Calculated properties

* inverse perovskite Ba₃GeO in Pnma, orthorhombic: DFT (PBEsol) average volume per atom 30 Å³ per atom
* L10 PtCo in P4/mmm, tetragonal: DFT (r2SCAN) average volume per atom 13 Å³ per atom [observed: volume = 13.34 Å³/atom (diffraction)]
* cubic GaBa₂SbO₆ in Fm3̄m, cubic: DFT (r2SCAN) average volume per atom 13 Å³ per atom
* orthorhombic CoNi₂Bi₃O₈ in Pmc2₁, orthorhombic: hybrid DFT (HSE06) average volume per atom 13 Å³ per atom
* TeO3 in R-3c: r2SCANh average volume per atom 11 Å³ per atom [observed: volume = 11.27 Å³/atom (diffraction)]
* triclinic Li₃Cu(SO₄)₂·2H₂O in P1, triclinic: DFT (r2SCAN) average volume per atom 10 Å³ per atom
* orthorhombic Ag₃B₅O₉ in P2₁2₁2₁, orthorhombic: DFT (r2SCAN) average volume per atom 10 Å³ per atom [observed: volume = 10.33 Å³/atom (293 K, diffraction)]
* double perovskite WCdBa₂O₆: DFT (r2SCAN) average volume per atom 15 Å³ per atom
* PbZnAlF7 in C2/c: DFT (r2SCAN) average volume per atom 12 Å³ per atom
* hexagonal Mo₁₀Nb₄P₇S₁₄ in P6₃, hexagonal: r2SCAN+rVV10 average volume per atom 17 Å³ per atom
* monoclinic GeSiS₃ in P2₁/c, monoclinic: r2SCAN+rVV10 average volume per atom 23 Å³ per atom
* orthorhombic AuPdFe₂ in Pmma, orthorhombic: DFT (r2SCAN) average volume per atom 14 Å³ per atom